DFT results

crystal  symmetry  case  observed  theory  remark  result
monoclinic CSi3  #5  -  -  PET-MAD-S 1.6 (machine-learned potential)  -  heat of formation 0.45 eV/atom
ZrSi2O6  C222  +2.4% biaxial strain in the (001) plane  -  HSE06@PBE  -  calculated direct band gap 6.982 eV
tetragonal intermetallic La2Pd3IrSn4  #99  -  -  AM05  doubtful: it includes the strain energy of another functional's geometry  heat of formation -0.75 eV/atom
hexagonal LaBr3  P63/m  -  volume 30.98 Å³/atom (diffraction)  PET-MAD-S 1.6 (machine-learned potential)  -  volume 31.5 Å3/atom
trigonal magnesium zinc oxide (Mg2ZnO3)  #164  -0.8% [0001] uniaxial strain  -  PBEsol  -  softest optical mode frequency at q = 0 (negative if unstable) 141.4 cm^-1; average high-frequency dielectric constant 3.789; mean long-wavelength refractive index 1.946; refractive index difference n_e − n_o -0.026
tetragonal ordered Sn0.2Si0.8C  #119  at 5 GPa  -  HSEsol  -  calculated E_gap 1.90 eV
rutile stannic oxide  #136  at 8 GPa  SnO2 (P42/mnm) at ambient pressure: electron mass 0.3 m_e (density-of-states)  PBEsol+D3(BJ)  -  CBM effective mass 0.19 m_e
monoclinic intermetallic Na6ZnTl2  #12  -  -  PBEsol  -  DOS within ~0.2 eV of E_F 0.406 states/eV per atom
orthorhombic VBiN2Br2  #38  -  -  AM05  doubtful  DOS within ~0.4 eV of E_F 0.733 states/eV per atom
orthorhombic intermetallic Fe4Co2PtNi  #38  -  -  LAK  -  DOS within ~0.2 eV of E_F 0.642 states/eV per atom; near-E_F spin polarization -62.25 %; maximum local spin moment 3.081 μ_B
Co4Pt3Pd  Pmmm  at 8 GPa  -  PBEsol  -  magnetic moment 1.08 Bohr magnetons per atom
cubic Pd (palladium)  #225  -  volume 14.71 Å³/atom (diffraction)  r2SCAN  -  volume 15.1 Å3/atom
WC-type tantalum monocarbide  #187  -  TaC (Fm-3m): volume 11.04 Å³/atom (diffraction)  PBE  -  volume 11.6 Å3/atom
GaAlAsSb  R3m  +1.6% biaxial strain in the (0001) plane  -  GW (G0W0 from PBE)  -  calculated direct band gap 0.806 eV
rhombohedral NaPF4  #166  -  -  HSE06@PBE  -  calculated direct band gap 4.589 eV
Ge3Si  R3m  -  -  PET-OMAD-S (machine-learned potential)  -  volume 22.0 Å3/atom